DFT results

When MgPbS2 (Pmc21) is calculated with HSE06, the density is 4.358 g/cm³, the mean distance to the nearest neighbour is 2.511 Å, the lattice constant a is 4.106 Å, the lattice constant b is 8.901 Å, the lattice constant c is 6.165 Å and the mean distance from the Pb site to its 4 nearest neighbours is 2.916 Å. When LiSbO2 (P21/m) is calculated with PBE0, the calculated band gap is 4.82 eV. When TiMo3Se6Te2 (Imm2) (at 2 GPa) is calculated with rev-vdW-DF2, the volume is 21.0 Å³ per atom. When TaS2 (R-3m) is calculated with LDA, the volume is 18.5 Å³ per atom. Measurements on TaS2 (Fmm2) find a volume of 35.06 Å³/atom (diffraction). We ran PET-OMAD-S+D3(BJ) (machine-learned potential) on SrAl2P2 (P63/mmc) and found that its shear modulus (Hill average) is 46.41 GPa, its Young's modulus (Hill average) is 114.1 GPa, its elastic constant C11 is 136.7 GPa, its elastic constant C12 is 43.47 GPa, its elastic constant C13 is 36.86 GPa and its elastic constant C33 is 125.7 GPa. We ran r²SCAN on Hf4MnPd3 (P4/mmm) (on the lattice of Ti4MnPd3) and found that its density of states within about 0.2 eV of the Fermi level is 0.686 states/eV per atom, its Young's modulus (Hill average) is 169.1 GPa, its elastic constant C11 is 348.1 GPa, its elastic constant C12 is 206.5 GPa, its elastic constant C13 is 288.5 GPa and its elastic constant C33 is 359.8 GPa. When C5H13Cl3N2Cd (P21) is calculated with HSE06+D3, the calculated band gap is 5.86 eV. We ran r²SCAN on Nb3CrN4 (R-3m) and found that its spin polarisation near the Fermi level is 8.05 %.